Compound; Space group; System; experimental value; Theory; Result
LaFeO3; Imma; -; LaFeO3 (Pnma): ordered moment = 4.6 μB (for Fe); PBEsol; largest on-site spin moment 3.599 Bohr magnetons
AgPd2Zn; Fm-3m, No. 225; relaxed from Fm-3m; -; PET-MAD-S 1.6 (machine-learned potential); bulk elastic modulus 130 GPa
Mg4Pt2GaSn; P-6m2, No. 187; +1% [1-100] uniaxial strain; -; r²SCAN; mean ε_trans -0.338 %
CoNi; Pm-3m, No. 221; -; Co0.5Ni0.5 (alloy, Fm-3m): saturation moment per atom = 1.14 μB; r²SCAN; magnetic moment per atom 1.34 μB/atom
SrMoFeP2; I-4m2; -; -; MS-PBEl; atomic volume 18.9 Å^3/atom
cubic K2TeBr6; Fm-3m; -3% uniaxial strain along [001], other dimensions held; unstrained K2TeBr6 (P21/c): optical gap = 2.17 eV (optical); GW (G0W0 from r2SCAN); calculated energy band gap 3.29 eV
La2Al2Pb3Ge; P3m1; -; -; PBEsol; "lattice constant a 4.843 angstrom; cell length c 10.83 angstrom; theoretical density 7.744 g/cm3; nearest-neighbor distance averaged over all atoms 2.943 angstrom; shortest Pb nearest-neighbour distance 2.809 angstrom; longest Pb–neighbour distance in the first coordination sphere 2.867 angstrom"
TiPt7; I4/mmm, No. 139; +1% equibiaxial strain in (001); -; PET-OMat-S (machine-learned potential); "strain energy per atom 2.120 meV/atom; average in-plane stress (tensile positive) 2.171 GPa"
Ru6Co6CuNi3; Fmm2; -; -; r²SCAN; atomic volume 12.0 Å^3/atom
Ta5NbSi4; P4/m; -; -; PET-OMat-S (machine-learned potential); formation enthalpy -0.58 eV per atom
Cs2NaBi; P63/mmc, No. 194; -; -; PET-MAD-S 1.6 (machine-learned potential); formation enthalpy -0.53 eV per atom
TlInCdGeS4; I222, No. 23; -; -; PBEsol; orientationally averaged effective hole mass (harmonic average) 0.540 m_e
CrAu3; Pm-3m, No. 221; -2% equibiaxial strain in (001); -; r²SCAN; magnetic moment per atom 1.15 μB/atom
Sn4ZnSeTe4; R3m, No. 160; -; -; r²SCAN; formation enthalpy -0.28 eV per atom
Co3Ga; Fm-3m, No. 225; -; -; PBEsol; "electronic density of states near the Fermi level (within about 0.2 eV) 1.176 states/eV per atom; mean magnitude of the group velocity on the Fermi surface 2.289 10⁵ m/s; spin polarization near the Fermi level -64.95 %; Voigt–Reuss–Hill shear modulus 68.84 GPa; Hill-averaged Young's modulus 186.4 GPa; elastic modulus C11 244.5 GPa"
Cu3In2Sn3; R-3m, No. 166; at the lattice parameters of Ag3In2Sn3; -; WC; calculated energy band gap 0.00 eV
NaMgYI6; P312, No. 149; at the lattice parameters of NaMgBiI6; -; AM05; orientationally averaged effective hole mass (harmonic average) 0.954 m_e
HZn2PS5; P-1; -; -; r²SCAN; "theoretical density 2.906 g/cm3; nearest-neighbor distance averaged over all atoms 1.945 angstrom; lattice constant a 6.279 angstrom; lattice parameter b 7.083 angstrom; cell length c 8.742 angstrom; mean first-shell distance ⟨R⟩ for the S site 1.913 angstrom"
MnPd5; Amm2, No. 38; ε = +1.5% along [100], all other strain components zero; -; r²SCAN; "electronic density of states near the Fermi level (within about 0.4 eV) 1.208 states/eV per atom; largest on-site spin moment 4.334 Bohr magnetons; strain energy per atom 2.651 meV/atom; uniaxial stress (tension positive) 3.538 GPa"
lead magnesium tungstate (Pb2MgWO6); P21/c, No. 14; -; -; HSE06; calculated energy band gap 3.22 eV
ZnIn2GeO6; R3, No. 146; -; -; HSE06; atomic volume 11.2 Å^3/atom
VTi2S2Se4; P3m1, No. 156; -; -; rev-vdW-DF2; calculated energy band gap 0.00 eV
CdCu4In; F-43m, No. 216; -; -; PBEsol; electronic density of states near the Fermi level (within about 0.2 eV) 0.399 states/eV per atom
C3H5N3O4; Cc, No. 9; under an applied pressure of 6 GPa; -; rVV10; softest optical mode frequency at q = 0 (negative if unstable) 76.14 cm^-1